At the PBE level, SnGeSiN4 (Pm) (-2% biaxial strain in the (001) plane) shows an average in-plane normal stress (+ tensile, − compressive) of -5.891 GPa. In experiments on unstrained Si3N4 (P63/m), the electronic permittivity is 4. At the PBEsol level, β-silicon nitride (P6₃/m) (-1.6% equibiaxial strain in (10-10)) shows a lowest ω_opt(Γ) (< 0 if imaginary) of 170.2 cm^-1 and a mean electronic dielectric constant ε∞ of 4.295. At the PBE level, Sr₂TiRuO₆ (P4/mmm) (remark: doubtful) shows a degree of spin polarisation around EF of 21.95 % and a highest spin moment of any atom of 0.379 μB. According to r2SCAN, PbMgSSe (P4/mmm) has a unit-cell parameter a of 4.059 Å, a unit-cell edge length c of 5.864 Å, a density ρ of 5.887 g/cm³ and a mean nearest-neighbour (NN) spacing of 2.870 Å. At the PET-OMat-S (machine-learned potential) level, ordered SiS₀.₅Se₁.₅ (C2) shows a Hill shear modulus of 14.16 GPa, an isotropic Young's modulus in the Voigt–Reuss–Hill (VRH) scheme of 34.12 GPa, a Voigt-Reuss-Hill Poisson ratio ν_VRH of 0.205, an aggregate compressional wave velocity VP of 3.363 km s⁻¹, a transverse elastic wave velocity in the polycrystal of 2.049 km s⁻¹ and a Debye temperature from elastic constants of 225.5 K. As measured, Zr0.5Ti0.5O2 (alloy, Pbcn) has a band gap of 3.65 eV (diffuse reflectance at room temperature). At the PBEsol level, ordered Zr₀.₅Ti₀.₅O₂ (P2₁/m) shows a theoretical band gap of 2.85 eV. Experimentally, SnS (Fm-3m) has a volume of 24.39 Å³/atom (diffraction). According to PBE, rock-salt SnS (Fm-3m) has a V/N of 25.5 Å³/atom. Measurements on Pd (Fm-3m) find a shear modulus of 44 GPa (ultrasonic pulse-echo overlap) and a Young's modulus of 123 GPa (polycrystal, conventional grain size). According to r2SCAN, hcp Pd (P63/mmc) has a ⟨vF⟩ of 2.562 10⁵ m/s, a Hill shear modulus of 29.61 GPa, an isotropic Young's modulus in the Voigt–Reuss–Hill (VRH) scheme of 84.31 GPa, a C11 of 237.5 GPa, a C12 of 197.2 GPa and a C13 of 129.5 GPa.